trigonal CuAlTe2 in P3m1, -1% isotropic strain within the (0001) plane | PET-MAD-S 1.6+D3(BJ) (machine-learned potential) | cell volume per atom: 27 Å3/atom
27R-SiC in R3m, +3.6% uniaxial strain along [1-100] | CHGNet 0.3.0 (machine-learned potential) | cell volume per atom: 11 Å3/atom; vs expt.: unstrained SiC (27-layer polytype, R3m): volume 10.34 Å³/atom (diffraction)
cubic WSe3 in Pm-3m | PBE | cell volume per atom: 30 Å3/atom
trigonal In2SeS in P3m1, 17% unlike-species pairs, P3m1 ordering | PBE+D3(BJ) | cell volume per atom: 28 Å3/atom
trigonal Ag8Cu7Al in P3m1, under uniaxial strain of +0.75% in the [11-20] direction | PBE | cell volume per atom: 15 Å3/atom
trigonal NbTa2ReS8 in P3m1 | PBE+D3(BJ) | cell volume per atom: 18 Å3/atom
rutile TiO2 in P42/mnm | PET-OMat-S (machine-learned potential) | cell volume per atom: 11 Å3/atom; vs expt.: volume 10.41 Å³/atom (diffraction)
orthorhombic tridymite (SiO2) in C2221, under uniaxial strain of +1.5% in the [010] direction | SevenNet-0+D3(BJ) (machine-learned potential) | cell volume per atom: 15 Å3/atom; vs expt.: unstrained SiO2 (C2221): volume 15.08 Å³/atom (diffraction)
tetragonal W2AuAl5 in P4/mmm, +0.5% isotropic strain within the (001) plane | PBE | cell volume per atom: 16 Å3/atom
rhombohedral TiMoN2 in R-3m, at a pressure of 12 GPa | r²SCAN | cell volume per atom: 9 Å3/atom
orthorhombic Zr2VRu3Si3 in Amm2 | PBEsol | cell volume per atom: 15 Å3/atom
rhombohedral Ti2Si3C5 in R3m, -1.5% isotropic strain within the (0001) plane | PBE | cell volume per atom: 11 Å3/atom
ZrSnO4 in Cmmm, -3% biaxial strain in the (010) plane | rigid-ion Morse (force field) | cell volume per atom: 12 Å3/atom
CaBiI in Fmmm, at 2 GPa | MACE-MPA-0 (machine-learned potential) (remark: doubtful: it relaxed to a cell whose proportions differ from the given one's by over 8%) | cell volume per atom: 33 Å3/atom
monoclinic WMoO6 in P21 | PBEsol | cell volume per atom: 14 Å3/atom
rhombohedral CdZnSi2O6 in R3, under uniaxial strain of +2% in the [1-100] direction | CHGNet 0.3.0 (machine-learned potential) | cell volume per atom: 11 Å3/atom
fluorite-type PtSn2 | PBE | cell volume per atom: 24 Å3/atom; vs expt.: volume 22.19 Å³/atom (diffraction)
Bi-I, under uniaxial strain of +1.5% in the [1-100] direction | AM05 | cell volume per atom: 35 Å3/atom; vs expt.: unstrained Bi (R-3m): volume 34.99 Å³/atom (4 K, diffraction)
hexagonal Co2OS in P-6m2, at a pressure of 10 GPa | r²SCAN | cell volume per atom: 10 Å3/atom
tetragonal Ba3ZrTi2O9 in P4mm, -2.4% isotropic strain within the (001) plane | PBEsol | cell volume per atom: 13 Å3/atom
Ga2PAs in P-4m2, +1% biaxial strain in the (100) plane | PBE | cell volume per atom: 23 Å3/atom
tetragonal AlAg in P4/nmm | PET-OMat-S (machine-learned potential) | cell volume per atom: 17 Å3/atom; vs expt.: AlAg (R-3m): volume 17.18 Å³/atom (diffraction)
trigonal ScAl2N3 in P-3m1 | PBE+D3(BJ) | cell volume per atom: 11 Å3/atom
monoclinic Ga5P2AsSb2 in Cm | SevenNet-0 (machine-learned potential) | cell volume per atom: 24 Å3/atom
tetragonal Hf3ZrO8 in P-4m2, -0.5% isotropic strain within the (100) plane | PBE | cell volume per atom: 11 Å3/atom
Zr5C2N3 in R-3m | PET-OMat-S (machine-learned potential) | cell volume per atom: 13 Å3/atom
cubic PtNiSi in F-43m | PBE | cell volume per atom: 15 Å3/atom
NiAs-type MoN, +0.8% isotropic strain within the (11-20) plane | PBEsol | cell volume per atom: 10 Å3/atom; vs expt.: unstrained MoN (P63mc): volume 10.01 Å³/atom (diffraction)
PtNiCu2 in C2/m, at 1.5 GPa | PET-OMat-S (machine-learned potential) | cell volume per atom: 12 Å3/atom
orthorhombic TaWRe2P4 in Amm2 | PBEsol | cell volume per atom: 14 Å3/atom
orthorhombic AuFeOTe in Cmme | PBE | cell volume per atom: 19 Å3/atom
hexagonal Zr4AlN3 in P63/mmc, at a pressure of 7.5 GPa | PET-OMAD-S (machine-learned potential) | cell volume per atom: 13 Å3/atom